| formula | symmetry | system | method | remark | result | measured |
|---|---|---|---|---|---|---|
| CaTiO₃ (calcium titanium oxide) | R3̄ | - | r²SCAN | - | unit cell dimension a 5.296 angstrom; unit-cell parameter c 15.05 angstrom; ρ_calc 3.706 g cm⁻³; mean nearest-neighbour (NN) spacing 1.969 angstrom; Ti–neighbour distance averaged over the 6 closest atoms 1.992 angstrom | CaTiO3 (orthorhombic phase II, Pnma): density = 4.1 g/cm³ (298 K) |
| (010) Ge1 Ni1 Pd1 Si1 surface | P2₁/m | 6.9 Å film | PBEsol | - | work function 4.67 eV | - |
| Al1 Nb1 Te4 | P2/m | ultrathin sheet, 1 layer | PBE+D3(BJ) | - | ΔH_f -0.15 eV per atom | - |
| Cu5 Zn1 | P3̄m1 | - | PET-OMat-S (machine-learned potential) | - | ΔH_f -0.01 eV per atom | - |
| K2 N1 Na2 P3 Pb2 | Fmm2 | - | PBE | - | N(E) within ~0.4 eV of E_F 0.377 states/eV per atom | - |
| In1 N2 P1 | P3m1 | ultrathin sheet, 1 layer | PBE+D3(BJ) | - | mean nearest-neighbour (NN) spacing 1.810 angstrom; thickness between the outermost atoms 3.764 angstrom; unit cell dimension a 2.973 angstrom | - |
| corundum-type indium sesquioxide | R3̄c | - | SevenNet-0+D3(BJ) (machine-learned potential) | - | ΔH_f -1.68 eV per atom | formation enthalpy = -925.92 kJ/mol (α, 298 K) |
| Nb1 O8 Sc1 Si2 | I4̄m2 | - | PBE | - | unit cell dimension a 6.549 angstrom; unit-cell parameter c 5.959 angstrom | - |
| ZrNb2 | Fmmm | (010) surface, 19.7 Å film | PW91 | - | DOS(E_F) 1.547 states/eV per atom | - |
| ZnO (zinc(II) oxide) | - | (100)-oriented film, about 11 Å thick | HSEsol | - | E_vac − E_VBM 6.74 eV | - |
| Bi1 Br2 Cl2 Li1 | Cmmm | ultrathin sheet, 3 layers | PBE+D3(BJ) | - | mean nearest-neighbour (NN) spacing 2.675 angstrom; thickness between the outermost atoms 14.10 angstrom; mean interlayer distance 4.979 angstrom | - |
| Se5S | C2 | neutral S-on-Se antisite (site 2 of 3), 36-atom cell | HSE06@PBE | - | computed largest eigenvalue gap in the neighborhood of the Fermi level 1.259 eV; computed HOMO-LUMO gap 1.259 eV | - |
| Hf1 O14 Si2 Y4 Zr1 | Cm | - | LDA | - | ΔH_mix relative to Y₂HfSiO₇ (Cm) and Y₂ZrSiO₇ (Cm) 0.118 meV per atom | - |
| NiSi | - | (010) film, about 10 Å thick, with Pd for the outermost Ni | AM05 | - | N(E) within ~0.2 eV of E_F 0.314 states/eV per atom | - |
| (110) cubic dimagnesium stannide surface | - | 7.1 Å film | PBEsol | - | E_surf 0.72 J/m2 | - |
| α-tin(II) selenide | - | ultrathin sheet, 2 layers | HSE06 | - | CBM depth below vacuum 3.43 eV | SnSe (orthorhombic (GeS-type, Pnma)): electron affinity = 4.03 eV ((100) face, photoemission plus optical absorption) |
| Mo1 Se1 Te1 | R3m | ultrathin sheet, 2 layers | PBE+D3(BJ) | doubtful | CBM depth below vacuum 4.60 eV | - |
| Cd4 S2 Se1 Te1 | Pm | neutral Cd(Te), 32-atom cell | r²SCAN | - | mean radial shift ⟨Δr⟩ of the defect's first neighbours (negative if inward) -0.023 angstrom; greatest distance moved by any host atom 0.759 angstrom | - |
| Cr1 P2 Se8 V1 | C2 | ultrathin sheet, 2 layers | r2SCAN+rVV10 | - | CBM depth below vacuum 5.01 eV | - |
| CdI2-type ferrous bromide | - | ultrathin sheet, 3 layers | LDA | - | work function 5.07 eV | - |
| In (indium metal) | - | (001)-oriented film, about 12 Å thick | PBE | - | unit cell dimension a 3.810 angstrom; mean nearest-neighbour (NN) spacing 3.256 angstrom; thickness between the outermost atoms 9.193 angstrom | - |
| Ba1 Na1 P1 | P6̄2m | - | r2SCAN+SOC | - | volume 28.5 Å³/atom | volume = 28.37 Å³/atom (diffraction) |
| K2TiF6 | P-3m1 | (10-10) surface, 4.9 Å film | r²SCAN | - | E_vac − E_VBM 7.64 eV | - |
| (100) Al1 Ga1 Ni4 Re2 surface | C2/m | 10.6 Å film | PBEsol | - | work function 4.85 eV | - |
| Zn4S3Se | Cm | (010) surface, 3.9 Å film | PBE | - | E_vac − E_VBM 6.06 eV | - |
| hexagonal cesium magnesium trichloride | P6₃/mmc | neutral V(Cs), 30-atom cell | PBE | - | mean radial shift ⟨Δr⟩ of the defect's first neighbours (negative if inward) 0.039 angstrom; greatest distance moved by any host atom 0.061 angstrom | - |
| (110) Al1 In1 N2 surface | I4̄2d | 6.6 Å film | HSE06@PBE | - | CBM depth below vacuum 4.05 eV | - |
| α-zirconium nitride bromide | - | - | r2SCAN+D3(BJ) | doubtful | directionally averaged hole effective mass (harmonic mean) 0.753 m0 | - |
| zinc-blende AlAs | F-43m | (110) surface, 16.2 Å film | LAK | - | computed smallest direct gap 2.183 eV | bulk AlAs (zincblende, F-43m): smallest direct gap = 3.0 eV |
| (101) CuAl2-type Zr₂Rh surface | - | 6.3 Å film | r²SCAN | - | E_surf 1.85 J/m2 | - |
| (001) Hf1 Nb1 O4 surface | P2₁/c | 8.0 Å film | BLYP | - | N(E) within ~0.2 eV of E_F 0.634 states/eV per atom | - |
| 2H-molybdenum(IV) telluride | P6₃/mmc | neutral V(Te), 24-atom cell, Mo-rich | rev-vdW-DF2 | - | formation energy 2.49 eV | - |